Calculated properties

| Formula | Space group | System | Functional | Theoretical band-gap energy [eV] | expt. |
|---|---|---|---|---|---|
| AuLiO8Re2 | I-4, No. 82 | - | HSE06@PBE | 2.46 | - |
| olivine-type Mg2S4Sn | - | -1.2% uniaxial strain along [010] | LDA | 1.82 | unstrained Mg2S4Sn (orthorhombic, Pnma): band gap 2.05 eV (approximate) |
| Ga3InS2Se2 | P3m1, No. 156 | - | LDA | 0.86 | - |
| CdH2O2 | P-3m1, No. 164 | - | GW (G₀W₀@PBE) | 3.49 | CdH2O2 (P-3m1): band gap 4.45 eV (nanostructure, 40 nm, optical absorption) |
| GeMg4O8Si | P3m1, No. 156 | -1.5% biaxial strain in the (0001) plane | LDA | 3.98 | - |
| GeLi2MoO6 | R-3, No. 148 | at 4 GPa | HSE06@PBE | 4.10 | - |
| AlGa2InO6 | Cm, No. 8 | +3.6% uniaxial strain along [100] | SCAN | 2.63 | - |
| CuAu-type Ga0.5In0.5As | - | +0.5% biaxial strain in the (001) plane | r2SCAN0 | 1.57 | Ga0.5In0.5As (alloy): band gap 0.8 eV (polycrystal, 100 K, direct, n = 5e16 to 2.5e18 cm-3, photoconductivity) |